Computed values

clean Cu(111) surface, reaction Ru(tmm)(CO)3 → Ru(CO)3* + tmm* (Ru(tmm)(CO)3 = tricarbonyl(trimethylenemethane)ruthenium) at a full inhibitor layer of hexanethiol (bound by HexSH → C6H13S* + ½ H2; 6.1 per nm²), 1.48 nm² of surface per supercell by rev-vdW-DF2//r²SCAN+rVV10 (remark: not checked against measurements; from a constrained structure, not a true saddle; the inhibitors move aside, over an unknown barrier) -> energy of the transition state with respect to the separated reactants 7.95 eV, activation barrier from the adsorbed state 8.18 eV, change in transition-state energy due to the inhibitor (inhibited − uninhibited, most favorable site on each) 7.95 eV
clean Ru(0001) surface, full inhibitor layer of pentanenitrile (bound by BuCN → C5H8N* + ½ H2), grafting density 2.5 molecules/nm², 1.57 nm² simulation cell by rev-vdW-DF2//r²SCAN+rVV10 (remark: r2SCAN+rVV10 missed its lab check on layers' densities and losses) -> mean reaction energy per molecule -1.24 eV, ΔE for re-adding the most weakly bound molecule to the layer -0.90 eV
the reaction Al(CH3)2(Cp)* → Al(CH3)(Cp)* + CH3* on Al/Ir-terminated IrAl(110) by r²SCAN+rVV10//rev-vdW-DF2 (remark: the same calculation in rev-vdW-DF2 missed its lab check; close to its periodic image, so may depend on the cell's size) -> forward barrier Ea,fwd, referenced to the adsorbed reactant 0.25 eV, Ea,app (from the gas-phase reactant) -3.37 eV
gas-phase reaction Ta(NtBu)(NEt2)3 + H2O → Ta(NtBu)(NEt2)2(OH) + HNEt2 by transition-state theory on ωB97M-V//PBE0-D3(BJ) (remark: not checked against measurements; the reactants first form a complex; the barrier from the reactants' complex may be much higher) -> log10(k_obs/s⁻¹) under pseudo-first-order conditions, 100 Pa co-reactant, 200 °C 1.8, log10(k_obs/s⁻¹) under pseudo-first-order conditions, 100 Pa co-reactant, 300 °C 1.8, log10(k_obs/s⁻¹) under pseudo-first-order conditions, 100 Pa co-reactant, 400 °C 1.8
aqueous conversion of [In(C6H5N3)(H2O)5]³⁺ (octahedral, singlet, ligand bound by 1 ring N, protonated at ring N) to [In(C6H5N3)(H2O)6]³⁺ (pentagonal bipyramidal, singlet, ligand bound by 1 ring N, protonated at ring N), balanced by liquid water; ligand, in any protonation state: benzotriazole by ωB97M-V/SMD//B3LYP-D4 with no outer waters (remark: not checked against measurements) -> standard Gibbs energy difference (products − reactants) at 25 °C 17.1 kJ/mol
antiparallel (AP) bilayer with PtSe₂ above HfS₂ in the sliding transition from initial AbC AcB to final AbC BaC stacking, registry given bottom first, anions in caps, strained to a shared lattice constant a by optB86b-vdW (remark: not checked against measurements) -> lattice parameter a 3.659 angstrom, change in electrostatic potential difference across the slab (vacuum above minus vacuum below) -96.5 mV, switchable 2D polarization (half the absolute change in out-of-plane dipole moment per unit area) 0.427 pC/m
cyclo[CCH₂CHCHCHCHCH₂CH](ads) → cyclo[CCH₂CHCHCHCHCHCH](ads) + H(ads) on the Al-terminated (001) surface of θ-CuAl₂ by rev-vdW-DF2 (remark: not checked against measurements) -> ΔE_rxn (species adsorbed separately) 0.13 eV
hydrogen-passivated Si₀.₅Ge₀.₅(100)-2×1 surface (one H on each dimer atom), C atom (in C2H5O; bonded to 2 H, O and C) of reacted MeCHO (turned into C2H5O (with H from the slab, on Si)), surface coverage 0.82 nm⁻² by HSE06 ΔSCF on r²SCAN+rVV10 geometries (remark: not checked against measurements; one random arrangement of the alloy; other products may be lower) -> core-level C 1s binding-energy shift (relative to C bonded to H, O and C in gaseous MeCHO) -3.28 eV
the aqueous cleavage of the Si-Ge bond of SiH2(GeH3)-GeH3 (a cluster model of SiGe) by HF, 3 further explicit waters, etchant at 1 mol/L, associative path by r²SCAN-D4/SMD//B3LYP-D4 (remark: this method missed its lab check; in ωB97M-V/SMD it lies below a neighboring minimum, so is no barrier from that side) -> ΔG_TS1 vs. isolated reactants (Si–F bond making plus 2 H transfers, T = 25 °C) 67.1 kJ/mol, free energy of the H-transfer transition state TS3 relative to the isolated reactants at 25 °C 83.2 kJ/mol
a-SiO₂ slab with 4.1 surface OH per nm², reaction [C2H3O2]* + HfI4 → I* + [C2H3O2]HfI3 at a full inhibitor layer of acetic acid (bound by AcOH + OH* → C2H3O2* + H2O; 3.4 per nm²), less one molecule per cell,, 1.45 nm² of surface per supercell by r²SCAN+rVV10 (remark: not checked against measurements; one patch of a glass that a learned potential made; the slab has a lower form) -> energy of the transition state with respect to the separated reactants 0.34 eV, activation barrier from the adsorbed state 1.73 eV, overall reaction energy, separated reactants to separated products 0.27 eV
rutile TiO₂/SiO₂ (001) superlattice, alternating 5 and 1 cation layers, stress-free, space group C2/m by DD-PBE0 on r²SCAN+rVV10 geometries (remark: not checked against measurements) -> calculated electronic band gap 3.1 eV
a-InGaZnO (In:Ga:Zn = 2:1:1), Zn atom (with a share of the trapped electrons; neighbours O at 1.92, 2.00 and 2.18 Å; nearest metal Ga at 2.34 Å; 4.05 Å from the defect) at interstitial H (charge -1; as a hydroxyl; nearest metals Ga at 2.4 Å, In at 2.7 Å, In at 2.7 Å, In at 2.8 Å and In at 2.8 Å) by r²SCAN ΔSCF (remark: not checked against measurements; a learned potential made the glass; metals trap two of the electrons, and in HSE06 such forms are almost never as stable as charge +1; without the cell's charged background, about 0.2 eV higher per unit of positive charge) -> Zn 2p XPS binding energy shift vs. the mean over Zn atoms in the defect-free film -0.05 eV
gaseous MgCp(OMe) by PBE0-D3(BJ) -> dipole moment 1.26 D, highest occupied molecular orbital (HOMO) energy -6.69 eV, calculated E_LUMO − E_HOMO 6.14 eV, zero-point energy (ZPE) 327.6 kJ/mol, standard-state entropy at 298 K 377 J/(mol K), harmonic frequency of the strongest IR band 1283 cm-1
LuRu intermetallic in Pm3̄m, cubic, r2SCAN-relaxed structure by r²SCAN + Boltzmann transport with a constant relaxation time (remark: this method missed its lab check on Hall coefficients for a constant mean free path) -> 295 K ordinary Hall coeff. (low field, − for electrons, + for holes) 0.462 ×10⁻¹⁰ m³/C
Zr at the Σ7 [1̄11] symmetric tilt boundary with a (321) boundary plane in bcc Mo, most open Mo substitutional site, solute coverage 1/0.93 nm⁻² by r²SCAN (remark: this method missed its lab check) -> segregation energy ΔE_seg from a bulk Mo substitutional site (negative if bound) -0.95 eV
CsTe₂O₆ in Fd3̄m, cubic by r²SCAN -> unit-cell edge length a 10.445 angstrom [observed: a = 10.321 Å (233 K, diffraction)]
rhombohedral LaAlO₃ in R3̄c, rhombohedral, N_{O}-V_{La} complex, charge state +2, C1 symmetry by RPBE at r²SCAN's lattice (remark: the structure may be metastable in r2SCAN; further local modes may be missing) -> average N–O bond length over 2 bonds to the defect N 1.307 angstrom
amorphous InGaZnO4 of low density (5.24 g/cm³), O atom (bonded to 1 In, 1 Ga and 2 Zn at 1.88 to 2.29 Å), defect-free, quenched sample 8 by r²SCAN with semicore states (remark: such values missed their lab check; a learned potential made the glass; the sign means little, as η is near 1) -> oxygen-17 quadrupolar coupling C_Q -1.72 MHz
gas-phase abstraction Ru(dmpd)2 + H → Ru(CH3C(CH2)CHC(CH2)CH2)(dmpd) + H2, dmpd: 2,4-dimethylpentadienyl by ωB97X-D3(BJ) -> S(TS) − S(separated reactants) at 298 K and 1 bar on the doublet spin surface -91.5 J/(mol K), ZPE correction to the doublet barrier height measured from the isolated reactants -6.4 kJ/mol
gas-phase reaction PtBr3 → PtBr2 + Br by a collision-limit estimate on r²SCAN-D4//PBE0-D3(BJ) (remark: not checked against measurements; spin-orbit coupling is treated only roughly) -> log10 of the upper-bound first-order rate constant (s⁻¹) in the high-pressure limit at 200 °C -3.4, log10 of the upper-bound first-order rate constant (s⁻¹) in the high-pressure limit at 300 °C -0.2, log10 of the upper-bound first-order rate constant (s⁻¹) in the high-pressure limit at 400 °C 2.1
reaction Hf(N(CH₃)₂)4(g) + SiH₄(g) → Hf(N(CH₃)₂)3(SiH₃)(g) + HN(CH₃)₂(g) by transition-state theory with Eckart tunneling on PBE0-D3(BJ)//ωB97X-D3(BJ) (remark: not checked against measurements) -> base-10 logarithm of the limiting high-pressure rate constant k∞ in cm³ molecule⁻¹ s⁻¹ at 100 °C -25.6, base-10 logarithm of the limiting high-pressure rate constant k∞ in cm³ molecule⁻¹ s⁻¹ at 200 °C -22.9, base-10 logarithm of the limiting high-pressure rate constant k∞ in cm³ molecule⁻¹ s⁻¹ at 300 °C -21.1, base-10 logarithm of the limiting high-pressure rate constant k∞ in cm³ molecule⁻¹ s⁻¹ at 400 °C -19.8
a-Ga-Zn-O (cation ratio Ga:Zn = 2:1), O atom (neighbours Ga at 1.80 Å (which has 4 O), Zn at 1.90 Å (4 O), Ga at 1.98 Å (5 O); 2.53 Å from the defect) at an O vacancy (charge +1; the missing O was bonded to 3 Ga; nearest metals Ga at 1.5 Å, Ga at 2.0 Å, Ga at 2.9 Å, Zn at 3.4 Å and Ga at 3.5 Å) by r²SCAN (remark: a learned potential made the glass; this form is never the stable one in HSE06) -> s contribution to the local spin moment in the PAW sphere 0.003 electrons, l = 1 projected spin population in the atom's PAW augmentation sphere 0.042 electrons
the aqueous cleavage of the Si-N bond of Si(OH)3-NHCH3 (a cluster model of SiCN) by water (helped by H3PO4), 3 further explicit waters, etchant at 1 mol/L, associative path by PBE0-D3(BJ)/SMD//B3LYP-D4 (remark: this method missed its lab check; in ωB97M-V/SMD it lies below a neighboring minimum, so is no barrier from that side) -> TS2 free energy referenced to the free reactants (H-transfer step, T = 25 °C) -17.6 kJ/mol
monoclinic ZrO2 in P21/c, C on O's site next to a vacancy of O, charge +1, spin 1/2, on the O site with 4 Zr at a mean 2.21 Å and the O site with 3 Zr at a mean 2.09 Å, about C1 symmetry, nucleus: O with 3 Zr at 2.06 to 2.14 Å, 4.44 Å from the atom with the most spin by r²SCAN on HSE06 geometries (remark: this charge is never the stable one) -> nuclear quadrupole coupling constant of ¹⁷O -0.85 MHz, atomic spin population (Voronoi partitioning) 0.018 electrons
diamond cubic Si, point defect Mo_{Si} by r²SCAN with HSE06 band edges (remark: a charge may not be stable; a further charge may be stable) -> most positive stable charge state 0.00 e, lowest stable defect charge state -1 e
Pt(111) at a terrace loading of 3.7 F/nm², etch step *PtF3 + *F → PtF4(g) (the Pt is an adatom, and takes F from the terrace), periodic surface cell, 1.07 nm² in area by r²SCAN+rVV10 (remark: its electronic state is in doubt; the open-shell product is less sure) -> ZPVE correction to the reaction energy to the isolated products -0.01 eV
the gas-phase dissociative ionization e⁻ + TiCl3(OH) → TiCl3 + OH⁺ + 2 e⁻ by B2GP-PLYP-D3(BJ)//ωB97X-D3(BJ) (remark: not checked against measurements) -> thermochemical onset at 0 K 17.44 eV
*CH₃CCH₂ → *CH₂CCH₂ + *H on the Ni/Si-terminated NiSi(111) facet by rev-vdW-DF2 (remark: not checked against measurements) -> ΔE_rxn (species adsorbed separately) 0.27 eV
indium phosphide (InP) in F4̄3m, cubic, (110)-oriented surface, 18.8 Å thick slab, relaxed (1×1) surface cell, cleaved between planes 2.09 Å apart, both surfaces terminated by In and P, topmost P atom by r²SCAN -> z − z_bulk (z along the outward surface normal) 0.22 angstrom, lateral displacement relative to the bulk-terminated position 0.17 angstrom, net Bader charge -0.81 e, shortest phosphorus-indium distance 2.513 angstrom
the gas-phase dissociative ionization e⁻ + Sn(OMe) → Sn⁺ + OCH3 + 2 e⁻ by CCSD(T)//ωB97X-D3(BJ) (remark: not checked against measurements) -> thermochemical onset at 0 K 10.31 eV
V_O-2H complex in a-InGaO with In:Ga = 1:2, site-averaged value by HSE06 (relaxed in HSE06) + transition-state theory with r²SCAN prefactors (remark: a learned potential made the glass; not checked against measurements) -> log10 of the hop rate (s⁻¹) for the lowest-barrier H jump between metal atoms, charge state 0, 100 °C 1.4, log10 of the hop rate (s⁻¹) for the lowest-barrier H jump between metal atoms, charge state 0, 250 °C 4.8, log10 of the hop rate (s⁻¹) for the lowest-barrier H jump between metal atoms, charge state 0, 400 °C 6.7
the reaction Al(CH3O)(CH3)* → Al(CH3O)* + CH3* on Al-terminated Al3Ta(110) by RPBE//rev-vdW-DF2 (remark: this method puts whole depositions too far uphill) -> ΔE_rxn (species adsorbed separately) 0.92 eV